Computed values

HSE06 gives SrBiO$_{2}$I [C2/m, No. 12] a calculated least direct gap of 4.12 eV. HSE06 gives Cs$_{2}$Cd$_{3}$GeAs$_{4}$ [C222, No. 21] a calculated least direct gap of 0.57 eV. r²SCAN+U gives NaAgFe$_{2}$O$_{4}$ [P6$_{3}$/mmc, No. 194] a calculated least direct gap of 1.82 eV. HSE06 gives Mg$_{2}$SCl$_{2}$ [P$\bar{3}$m1, No. 164] a calculated least direct gap of 5.40 eV. HSE06 predicts that K$_{3}$BAs$_{2}$ [C2/c, No. 15] has a calculated least direct gap of 2.39 eV. HSE06 gives CsAsTeO6 [P6322] a calculated least direct gap of 5.08 eV. r²SCAN+U gives AgMn$_{2}$O$_{4}$ [Imma, No. 74] a calculated least direct gap of 0.61 eV. r2SCAN predicts that AlPO4 [C2] has a calculated least direct gap of 6.38 eV. HSE06 gives GaS [Pnnm] a calculated least direct gap of 2.93 eV. Experiment gives GaS (P63/mmc) a smallest direct gap of 2.92 eV (modulated reflectance at room temperature). HSE06 predicts that rhombohedral CsGeBr3 [R3m] has a calculated least direct gap of 1.53 eV. r2SCAN predicts that TlAl3Te6 [Pm] has a calculated least direct gap of 0.80 eV. HSE06 predicts that HgAs$_{2}$O$_{6}$ [P$\bar{3}$1m, No. 162] has a calculated least direct gap of 3.52 eV. r²SCAN+U predicts that Cs$_{3}$Mo$_{2}$Br$_{9}$ [R3m, No. 160] has a calculated least direct gap of 3.11 eV. HSE06 gives Sr2PtH2 [I4/mmm] a calculated least direct gap of 1.58 eV. HSE06 gives Ca$_{3}$B$_{2}$O$_{4}$F$_{4}$ [C2, No. 5] a calculated least direct gap of 7.52 eV. r²SCAN+D4 predicts that C$_{3}$HS$_{2}$Cl$_{3}$ [P$\bar{1}$, No. 2] has a calculated least direct gap of 2.19 eV. HSE06 predicts that CsTmZnSe3 [Cmcm] (remark: 4f levels left out) has a calculated least direct gap of 3.13 eV. HSE06 gives TlTaB2O6 [Ama2] a calculated least direct gap of 5.23 eV. HSE06 gives LuHf$_{2}$TaO$_{8}$ [P1, No. 1] a calculated least direct gap of 5.12 eV. r2SCAN predicts that ZnFeGaSe$_{4}$ [I$\bar{4}$, No. 82] has a calculated least direct gap of 0.86 eV. HSE06 gives Ag$_{5}$SbTe$_{4}$ [Cmc2$_{1}$, No. 36] a calculated least direct gap of 0.64 eV. HSE06 gives Pb$_{2}$Bi$_{2}$O$_{4}$Te [C2/m, No. 12] a calculated least direct gap of 1.50 eV. HSE06 gives Ca3Sc2C7 [I4/mmm] a calculated least direct gap of 0.63 eV. HSE06 predicts that NaMnCr$_{3}$S$_{6}$ [C2, No. 5] has a calculated least direct gap of 1.94 eV and a density of 3.56 g/cm³. HSE06 predicts that Li$_{2}$CaZrO$_{4}$ [I$\bar{4}$m2, No. 119] has a calculated least direct gap of 5.30 eV, a density of 3.66 g/cm³ and an energy above competing phases of 50 meV/atom. HSE06 gives RbKPb$_{2}$S$_{3}$ [P$\bar{1}$, No. 2] a calculated least direct gap of 2.62 eV. r²SCAN+rVV10 predicts that strontium azide [C2/c, No. 15] has a calculated least direct gap of 3.63 eV. HSE06 gives SrAgP [P63/mmc] a calculated least direct gap of 0.90 eV. HSE06 gives potassium hexafluoroprotactinate(V) [P$\bar{3}$1c, No. 163] a calculated least direct gap of 6.91 eV. r2SCAN gives MnFeSc$_{2}$O$_{6}$ [Pc, No. 7] a calculated least direct gap of 0.98 eV. HSE06 predicts that Li$_{2}$BaCdAs$_{2}$ [P2/m, No. 10] has a calculated least direct gap of 1.10 eV. r²SCAN+U predicts that LiNi$_{6}$CoO$_{8}$ [Fm$\bar{3}$m, No. 225] has a calculated least direct gap of 2.92 eV.